Computed values

PBEsol gives ZnSiN2 (P3m1) (remark: doubtful) an εs of 10.5.
PBEsol gives ordered ZnSe0.25S0.5Te0.25 (I-4) an εs of 10.3.
r²SCAN predicts that delafossite CuAlO2 (R-3m) (ε = +1.6% along [11-20], all other strain components zero) has an εs of 9.1. Measurements on unstrained CuAlO2 (R-3m) find a static permittivity of 5.5 (single crystal, along c, polarized infrared reflectance).
r²SCAN predicts that ordered In0.4Ga0.2Al0.4N (R3m) (+1% uniaxial strain parallel to [1-100]) (remark: doubtful) has an εs of 10.4.